DFT results

* Al2In4PAs5 [P1]: DFT-r2SCAN harmonic mean of the directional hole effective masses 0.215 m0, ΔH_mix relative to In6PAs5 (R3) and Al6PAs5 (R3) 6.377 meV per atom
* cubic double perovskite strontium aluminum tantalate, palladium on the tantalum site (PdTa), 1 of 4 replaced: DFT-PBEsol (remark: doubtful: the moment doesn't fit the electron count, so bands are partly filled on this k-mesh) M_tot per cell 0.669 μ_B, highest spin moment of any atom 0.117 μ_B
* Mg7In2 [P-31m], (10-10) surface, 9.5 Å film: WC E_surf 0.8 J/m²
* La2MoO6 [I41/acd], platinum on the molybdenum site (PtMo), 1 of 4 replaced: BEEF-vdW M_tot per cell 2 μ_B, highest spin moment of any atom 0.653 μ_B
* Rh2Co3Ni [P3m1]: DFT-PBEsol density of states within about 0.2 eV of the Fermi energy 1.199 states/eV per atom, spin polarization near the Fermi level -19.06 %, GH 116.6 GPa, Hill-averaged Young's modulus 302.2 GPa, second-order elastic constant C11 427.2 GPa, second-order elastic constant C12 178.3 GPa
* Cs2PdH2 [Pnnm], platinum on the palladium site (PtPd), 1 of 6 replaced: DFT-r2SCAN energy of substitution -0.5 eV
* tin sesquiselenide(010) surface [Pnma], slab thickness = 6.0 Å: DFT-PBEsol E_surf 0.4 J/m²
* Ti2NiB2 [P4/mbm], copper on the nickel site (CuNi), 1 of 8 replaced: HSE12s density of states within about 0.4 eV of the Fermi energy 0.367 states/eV per atom
* TaSiTe [P4/nmm], neutral Si vacancy, 24-atom cell: rVV10 density of states within about 0.4 eV of the Fermi energy 0.535 states/eV per atom
* Ag2Te3Mo3O16 [C2]: DFT-r2SCAN length of lattice vector a 10.34 Å, unit-cell parameter b 11.28 Å, c lattice constant 7.423 Å [expt.: b = 11.296 Å (293 K, X-ray diffraction, on the paper's own axes)]
* In2Se [P21/m]: PET-MAD-S 1.6 (machine-learned potential) GH 14.70 GPa, Hill-averaged Young's modulus 38.84 GPa, Voigt-Reuss-Hill Poisson ratio ν_VRH 0.321, polycrystalline longitudinal elastic wave velocity vl 2.964 km s⁻¹, transverse acoustic velocity vT in polycrystalline form 1.522 km s⁻¹, ΘD (elastic) 169.4 K
* La3Ni8Au [Cm], neutral missing lanthanum atom (VLa) (next to 4 La and 12 Ni), supercell size: 36 atoms: r²SCAN+SOC density of states within about 0.4 eV of the Fermi energy 0.800 states/eV per atom
* Al7InB2N4As6 [Pm]: DFT-HSE06 (remark: doubtful: it includes the strain energy of another functional's geometry) formation energy -0.4 eV per atom
* Rh2InSn [I4/mmm]: WC density of states within about 0.2 eV of the Fermi energy 0.499 states/eV per atom, average electron speed at the Fermi level 4.763 10⁵ m/s, GH 42.91 GPa, Hill-averaged Young's modulus 118.2 GPa, second-order elastic constant C11 207.3 GPa, second-order elastic constant C12 125.8 GPa
* Hf3Zr2C5(110) surface [I4/mmm], slab thickness = 9.3 Å: DFT-r2SCAN density of states within about 0.2 eV of the Fermi energy 0.138 states/eV per atom
* YRhAu2 [I-4m2], neutral interstitial xenon (Xe_i), 32-site supercell, all Δμ = 0 relative to the elemental phases: DFT-HSE06 (remark: doubtful: it includes the strain energy of another functional's geometry) formation energy E_f 8.0 eV
* CaAu4Cd2 [I4/mmm]: DFT-r2SCAN length of lattice vector a 7.152 Å, c lattice constant 5.557 Å, mass per unit volume 12.30 g/cm3, mean NN distance 2.841 Å, shortest interatomic distance 2.779 Å [expt.: a = 7.107, c = 5.502 Å (single crystal, single-crystal X-ray diffraction)]
* BiF3 [Cmcm]: DFT (LDA) (remark: doubtful: it includes the strain energy of another functional's geometry) formation energy -2.6 eV per atom [expt.: BiF3 (phase not stated): formation enthalpy = -216 kcal/mol (298 K)]
* Hf5Zn(110) surface [P4/mmm], slab thickness = 6.7 Å: r²SCAN+D3(BJ) work function 4.1 eV
* Zr2AuZn [I4/mmm]: HSEsol density of states within about 0.4 eV of the Fermi energy 0.791 states/eV per atom
* Sc3RhGaAl2Ge2 [Amm2]: DFT-r2SCAN density of states within about 0.4 eV of the Fermi energy 0.324 states/eV per atom, GH 80.03 GPa, Hill-averaged Young's modulus 194.1 GPa, Voigt-Reuss-Hill Poisson ratio ν_VRH 0.213, polycrystalline longitudinal elastic wave velocity vl 6.366 km s⁻¹, transverse acoustic velocity vT in polycrystalline form 3.846 km s⁻¹
* BaMg9Al3 [C2/m]: DFT-r2SCAN density of states within about 0.4 eV of the Fermi energy 0.389 states/eV per atom
* MnFe2CoPt2(110) surface [P4mm], slab thickness = 5.6 Å: DFT-PBEsol magnetic moment 1.9 μB per atom
* Ni3GeS2Se2 [C2], gold on the nickel site (AuNi) (site 2 of 2), 1 of 12 replaced: BEEF-vdW density of states within about 0.4 eV of the Fermi energy 0.780 states/eV per atom